Formula & Symmetry & System & Functional & Calculated VBM–CBM gap [eV] & expt. \\
\hline
CuHg2InSe4 & #8 & - & HISS & 0.68 & - \\
Mg4SSe2Te & #115 & - & WC & 1.83 & - \\
BaIrGe & P4/nmm & - & PBEsol & 0.00 & - \\
ZnAlAsS & #160 & - & LC-ωPBE & 6.97 & - \\
Y4Au3Li & #123 & (001) biaxial strain, ε_∥ = +2.4%, ε_⊥ = 0 & HSE06 & 0.00 & - \\
Li2BeSnTe4 & #82 & - & HSE12s & 1.71 & - \\
Ba8NiPt3 & #166 & - & r2SCAN & 0.00 & - \\
ordered CdSe0.2Te0.8 & #160 & - & HSE06 & 1.23 & CdSe0.2Te0.8 (alloy, F-43m): band gap 1.43 eV (photoluminescence) \\
RbSnH & #11 & lattice fixed to that of KSnH & HSE06 & 1.03 & - \\
RuNiAgAl2 & #107 & - & HSE06 & 0.00 & - \\
HfPdIn & Cmcm & - & HISS & 0.00 & - \\
MgAgSe2O6 & #12 & ε = +2.4% along [100], all other strain components zero & HSE12 & 0.00 & - \\
Ag2HgSnS2TeSe & #1 & - & BLYP & 0.00 & - \\
cinnabar (HgS) & - & uniaxial [0001] strain of +1.5% & LDA & 1.27 & unstrained HgS (hexagonal, P3121): band gap 2.0 eV (300 K) \\
AlGa3TiO8 & Cm & at 10 GPa & PBEsol & 2.81 & - \\
γ-Ge3N4 & #227 & ε = +2% along [001], all other strain components zero & HSE06 & 3.31 & - \\
YRu & #221 & - & HSE06 & 0.00 & - \\
Ge4Si3C & #6 & (100) in-plane biaxial strain of -3.6% & r2SCAN & 0.00 & - \\
Ti2S3 & #166 & - & HSE06 & 0.00 & - \\
α-As2Te3 & C2/m & - & CAM-B3LYP & 3.11 & band gap 1.0 eV (298 K) \\
L12 TiIr3 & #221 & (111) biaxial strain, ε_∥ = +2%, ε_⊥ = 0 & HSE06 & 0.00 & - \\
TiSe3 & #11 & +2.4% shear deformation between [010] and [100] & HSE06+D3(BJ) & 0.46 & - \\
Ag2Al2Se2TeS & #1 & external pressure of 4 GPa & CAM-B3LYP & 5.11 & - \\
LaAuCuGa & #160 & - & r2SCAN+rVV10 & 0.00 & - \\